First-principles data

[GGA-PBE] Ag2Li2Cl3Br (Pmm2): volume = 21 Å³ per atom
[GGA-PBEsol] LaTaO4 (lanthanum orthotantalate) (P-4m2): volume = 12 Å³ per atom [experiment: LaTaO4 (Cmc21): volume 13.72 Å³/atom (diffraction)]